mTASK run on AlMg2NaSeS3 [Cm] (remark: doubtful) finished: orientationally averaged effective hole mass (harmonic average) = 2.336 mₑ
DFT-r2SCAN run on ScAl2BN4 [R3m] finished: orientationally averaged effective hole mass (harmonic average) = 0.697 mₑ
PET-OMat-S (machine-learned potential) run on CaBa2Sb2 [P-3m1] finished: volume = 41.8 Å³ per atom
MACE-MPA-0 (machine-learned potential) run on Bi2NiCu3Au2 [Amm2] finished: volume = 18.2 Å³ per atom
rVV10 run on C20H17N3O3 [P1], at p = 1 GPa finished: unit-cell edge length a = 5.302 Å, lattice parameter b = 8.829 Å, c-axis lattice parameter = 9.187 Å, ρ_calc = 1.494 g/cm3, mean distance to the closest neighbouring atom = 1.146 Å, distance from hydrogen to the closest atom in its first coordination shell = 1.062 Å; vs experiment: C20H17N3O3 (P1): a = 5.707, b = 8.886, c = 9.503 Å (single crystal, 293 K, single-crystal X-ray diffraction, on the paper's own axes)
DFT (LDA) run on AuNiCr2 [P4/mmm] finished: magnetocrystalline anisotropy energy density (positive for an easy axis) = 1.270 MJ/m³, M_orb for the most magnetic atomic species = 0.000 μ_B, Poisson's ratio (Hill) = 0.271, speed of sound (longitudinal, polycrystalline) = 5.524 km/s, transverse wave speed cT in a polycrystalline solid = 3.096 km/s, θD from elastic constants = 444.8 K
DFT-HSE06 run on Hg3Zn2Se5 [Cm], +3% uniaxial strain along [100] finished: calculated band gap = 0.54 eV
DFT-PBEsol run on ZnPb2SSe2 [Cmc21] finished: heat of formation = -0.53 eV atom⁻¹